With DFT-PBE, we obtain for the NbReSi(10-10) surface (space group P-62m) (17.9-Å-thick slab) a near-Fermi-level density of states (DOS, window half-width ≈ 0.2 eV) of 0.560 states/eV per atom. Calculations on the TiNbO<sub>4</sub>(100) surface (space group I-4m2) (7.9-Å-thick slab) with HSE03 (remark: doubtful: this k-mesh is coarse for a metal) yield a work function φ of 3.91 eV. With DFT-PBE, we obtain for Ge<sub>3</sub>Sn<sub>2</sub>SiN<sub>8</sub> (space group R-3m) a static relative permittivity of 16.9. Calculations on Sb substituting for Mg (4-fold site) in Mg2PtO4 (space group Imma) (1 in 8) with SevenNet-l3i5 (machine-learned potential) yield an energy of substitution of 4.06 eV. Calculations on Heusler MnNi<sub>2</sub>Sb (space group Fm-3m) with MACE-MPA-0 (machine-learned potential) yield a volume per atom of 14.1 Å3/atom. Experimentally, it has a volume of 13.50 Å³/atom (diffraction). With MACE-MPA-0 (machine-learned potential), we obtain for Sr<sub>3</sub>CrN<sub>3</sub> (space group P6<sub>3</sub>/m) a volume per atom of 19.9 Å3/atom. With PBE+D3(BJ), we obtain for a 2D form of HfVS<sub>4</sub> (space group P2/m) (1 ML) a cleavage energy E<sub>cl</sub> of 0.50 J/m². Calculations on orthorhombic LaTaO<sub>4</sub> with SevenNet-0 (machine-learned potential) yield a volume per atom of 14.1 Å3/atom. When it is measured, the volume is 13.61 Å³/atom (diffraction). With DFT-PBE, we obtain for In substituting for Cd in CdSnS3 (space group R-3) (1 in 6) an energy of substitution of 0.17 eV. With DFT (LDA), we obtain for HfSnS<sub>4</sub> (space group C2/m) (remark: doubtful: it includes the strain energy of another functional's geometry) an E<sub>f</sub> of -1.03 eV/atom. Calculations on Cd<sub>2</sub>Zn<sub>2</sub>Se<sub>3</sub>Te (space group Cm) with DFT-PBEsol yield a shortest interatomic distance of 2.473 Å. With DFT-r2SCAN, we obtain for a neutral P antisite on the Ga site (site 2 of 2) in Ga<sub>3</sub>AlP<sub>4</sub> (space group P-4m2) (32-atom supercell, referenced to the pure elements) (remark: doubtful: it includes the strain energy of another functional's geometry) an E<sub>form</sub> of 3.06 eV. With DFT-PBEsol, we obtain for the FeCo<sub>2</sub>Ni(110) surface (space group P4/mmm) (3.5-Å-thick slab) a surface energy σ of 2.73 J/m². With rev-vdW-DF2, we obtain for a neutral S vacancy (4-fold site) in NiGa<sub>2</sub>S<sub>4</sub> (space group C2/m) (28-atom supercell) a theoretical largest gap near E<sub>F</sub> of 0.336 eV and a theoretical ε(lowest unoccupied) − ε(highest occupied) of 0.000 eV. In the lab, undoped NiGa2S4 (trigonal layered, P-3m1) shows an optical gap of 1.5 eV (single crystal, reflectance with Kramers-Kronig analysis). Calculations on Al<sub>4</sub>AsP<sub>3</sub> (space group P-43m) with DFT-PBE yield an electron effective mass m* of 0.31 m₀. With DFT (LDA), we obtain for the (11-20) surface of GeSi3 (space group P3m1) (3.9 Å film, hydrogen-capped) an electron affinity (EA) of 2.81 eV. Calculations on N substituting for O (site 2 of 2) in SrTiO3 (space group P4/mmm) (under +1% of biaxial strain in the (001) plane, 5.56% N) with DFT-PBE yield a cell spin magnetic moment of 1 μ_B and a highest spin moment of any atom of 0.433 μ_B. Calculations on LiGaS<sub>2</sub> (space group Pna2<sub>1</sub>) with DFT-PBEsol yield a unit-cell parameter a of 6.545 Å, a b of 7.894 Å, a c lattice constant of 6.245 Å, a volumetric mass density of 2.898 g/cm^3, a mean nearest-neighbour distance of 2.321 Å and a shortest interatomic distance of 2.290 Å. As measured, it has a = 6.516, b = 7.864, c = 6.221 Å (powder X-ray diffraction, on the paper's own axes) and a density of 2.94 g/cm³ (calculated X-ray density). Calculations on the 4H-Ag(10-10) surface (space group P6<sub>3</sub>/mmc) (9.9-Å-thick slab) with DFT-PBEsol yield a surface energy σ of 1.04 J/m². Experimentally, Ag (Fm-3m) has a mean surface energy of 1.086 J/m². With r2SCAN+D3(BJ), we obtain for the HgTe(110) surface (space group F-43m) (11.5-Å-thick slab) (remark: doubtful: it includes the strain energy of another functional's geometry) a surface energy σ of 0.28 J/m². With RPBE, we obtain for a Zn atom occupying an Al lattice site (site 4 of 5) in GaAl<sub>5</sub>As<sub>6</sub> (space group P3m1) (1 out of 15) (remark: doubtful: it includes the strain energy of another functional's geometry) an energy of substitution of 1.16 eV. Calculations on PbCdHgSeTe2 (space group Cm) with PBE0 yield a theoretical E<sub>gap</sub> of 1.96 eV. With MS2, we obtain for a 2D form of r-BN (space group R3m) (layer count 2) a directional harmonic mean hole mass ⟨1/m<sub>h</sub>*⟩⁻¹ of 1.429 m₀. Calculations on a neutral Al antisite on the vanadium site in VAl (space group P-6m2) (36-atom supercell) with SCAN yield a near-Fermi-level density of states (DOS, window half-width ≈ 0.4 eV) of 0.700 states/eV per atom. Calculations on SnPbSe<sub>2</sub> (space group P4/mmm) with DFT-PBEsol yield a volumetric mass density of 7.331 g/cm^3, a mean nearest-neighbour distance of 3.014 Å, a mean separation ⟨d⟩ between lead and its 6 closest neighbors of 3.015 Å and a mean separation ⟨d⟩ between tin and its 6 closest neighbors of 3.015 Å. With DFT-r2SCAN, we obtain for inverse perovskite Ba<sub>3</sub>PbO (space group Pm-3m) an E<sub>f</sub> of -1.56 eV/atom. Calculations on the ZnS(11-20) surface (space group R3m) (7.7-Å-thick slab) with DFT-PBE yield a surface energy σ of 0.38 J/m². With WC, we obtain for the (11-20) surface of GaAlAs2 (space group P3m1) (10.0 Å film) (remark: doubtful: it includes the strain energy of another functional's geometry) a surface energy σ of 0.69 J/m². Calculations on In3PAs2 (space group C2) with DFT (LDA) yield a Debye temperature (elastic) of 260.2 K. With DFT-PBEsol, we obtain for the MgSiN<sub>2</sub>(11-20) surface (space group R3m) (7.7-Å-thick slab) an electron affinity (EA) of 3.29 eV. Calculations on a Zr atom occupying a Sc lattice site in ScCu<sub>2</sub>N<sub>2</sub>Cl (space group P-6m2) (1 out of 4) with DFT-PBEsol yield a near-Fermi-level density of states (DOS, window half-width ≈ 0.4 eV) of 0.740 states/eV per atom. Calculations on the InAlAsP(11-20) surface (space group P3m1) (6.2-Å-thick slab) with DFT-r2SCAN yield a theoretical E<sub>gap</sub> of 1.43 eV.